Computed values

Co2Ir3Ru (space group P-1) / DFT-PBEsol (remark: not the ground state) / volume per atom 12.8 A^3/atom
CrInCs2I5Cl (space group I4mm) / DFT-r2SCAN (remark: not the ground state) / volume per atom 41.1 A^3/atom
ordered Mo0.5W2.5Si (space group P-4m2) / DFT-HSE06 / volume per atom 14.7 A^3/atom
orthorhombic perovskite ZnGeO3 / rigid-ion Morse (force field) / volume per atom 9.3 A^3/atom
In2Ni4TiZr3Sb2 (space group C2) / DFT-PBEsol / volume per atom 18.2 A^3/atom
In8Cu2AuAg (space group I4/mmm) / HSE12+SOC / volume per atom 22.4 A^3/atom
Pd4RhFe4 (space group I4/mmm) / DFT-PBEsol / volume per atom 13.3 A^3/atom
CoIrTa (space group P6_3/mmc) / DFT-PBEsol / volume per atom 13.6 A^3/atom
Sc4ZrTi3Co8 (space group Pm-3m) / SevenNet-0 (machine-learned potential) / volume per atom 14.7 A^3/atom
Rh12ZrHfSc2 (space group I4/mmm) / PET-OMat-S (machine-learned potential) / volume per atom 15.2 A^3/atom
Ga3Al5P4As4 (space group P1) / DFT-HSE06 / volume per atom 17.4 A^3/atom
Ag8In3 (space group C2/m) / DFT-r2SCAN / volume per atom 18.5 A^3/atom
Mn7As2P2 (space group Amm2) / DFT-r2SCAN / volume per atom 13.6 A^3/atom
RbCs2I3Br6 (space group C2/m) / PET-OMat-S (machine-learned potential) / volume per atom 43.2 A^3/atom
PbTe (space group Cmcm) / DFT-PBEsol / volume per atom 33.9 A^3/atom [lab value: PbTe (Fm-3m): volume 33.73 Å³/atom (diffraction)]
Cu3Au2Ni4 (space group C2/m) / DFT-r2SCAN / volume per atom 12.4 A^3/atom
Rb2KNb3O9 (space group P3m1) / DFT-PBEsol / volume per atom 13.2 A^3/atom
In2Al2SSe3 (space group Pm) / rev-vdW-DF2 / volume per atom 26.4 A^3/atom
Ag2Au5Pd2 (space group C2/m) / PET-OMAD-S (machine-learned potential) / volume per atom 16.3 A^3/atom
FeSbO4 (space group Cmmm) / DFT-r2SCAN / volume per atom 11.1 A^3/atom
CoFe2Mn2 (space group Fmmm) / PET-OMat-S (machine-learned potential) / volume per atom 11.2 A^3/atom
Au3AgMg6Ba (space group Amm2) / PET-OMAD-S (machine-learned potential) / volume per atom 21.5 A^3/atom
Nb2AgCuO6 (space group P2_1) / DFT-r2SCAN / volume per atom 11.6 A^3/atom
Ni8Pt (space group I4/mmm) / DFT-PBEsol / volume per atom 11.0 A^3/atom
Zn2AlBa12 (space group I4/m) / PET-OMAD-S (machine-learned potential) / volume per atom 47.2 A^3/atom
Sn4SbAs3S2Te8 (space group Cm) / rev-vdW-DF2 / volume per atom 28.9 A^3/atom
TlK (space group P6_3/mmc) / DFT-r2SCAN / volume per atom 39.0 A^3/atom
CdRb2Cl2Br2 (space group I4/mmm) / MS1 / volume per atom 34.6 A^3/atom
PtNiSb4 (space group P2/m) / MACE-MPA-0 (machine-learned potential) / volume per atom 23.0 A^3/atom
SnMgSb2 (space group I-42d) / DFT-PBEsol / volume per atom 34.3 A^3/atom
ZrPbO4 (space group I41md) / DFT-HSE06 / volume per atom 13.3 A^3/atom
Ag2Ba2S2Se (space group C2/m) / r2SCAN+D4 / volume per atom 28.2 A^3/atom